Computed values

Crystal	Symmetry	System	measured	Method	Result
Rb7SrCe3GdS12	P2	-	-	r²SCAN+rVV10	formation energy -1.92 eV/atom
MgTa2O6	P-31m	-	MgTa2O6 (P42/mnm): band gap = 4.28 eV (absorption edge in optical transmission)	HSE06 hybrid DFT	calculated least direct gap 5.43 eV; calculated band gap with spin-orbit coupling 5.16 eV
NiAs-type MgTe	-	-	MgTe (phase not stated): band gap = 3.5 eV (approximate value)	HSE06 hybrid DFT	calculated band gap 1.51 eV
Sc3CuZn2N	No. 129	interstitial He (He_i)	-	r2SCAN meta-GGA	binding energy of one added He atom -2.10 eV; volume that one added He atom takes up 8.5 Å³; change of the cell's net moment with one He atom added -0.22 μB
Na2(BH4)Cl	No. 125	-	-	r²SCAN+rVV10	calculated band gap 6.59 eV
Co3NiSi8	No. 139	-	-	r2SCAN meta-GGA	formation energy -0.42 eV/atom
B4AsP3	No. 121	-	-	r2SCAN meta-GGA	density 3.61 g/cm³; energy above competing phases 13 meV/atom; cohesive energy 5.11 eV/atom
(10-10) Nb6Tc7Al surface	No. 148	-	-	r2SCAN meta-GGA	surface energy 2.93 J/m2
Ga(OH)2Cl	Cc	-	-	r2SCAN meta-GGA	bulk modulus 50 GPa
(010) Fe3Al3Si2 surface	No. 1	-	-	r2SCAN meta-GGA	surface energy 1.79 J/m2
AcCu7In6O14	No. 148	-	-	r²SCANh	volume 14.3 Å³/atom
Rb2KHgInTeS3	P21/c	S vacancy	-	the study of a defect in HSE06 (with r²SCAN's lattice and size correction)	defect's donor level by HSE06, below the conduction-band bottom 1.90 eV; defect's acceptor level by HSE06, above the valence-band top 2.28 eV; distance of the anion vacancy's deepest level from a band edge, by HSE06 0.54 eV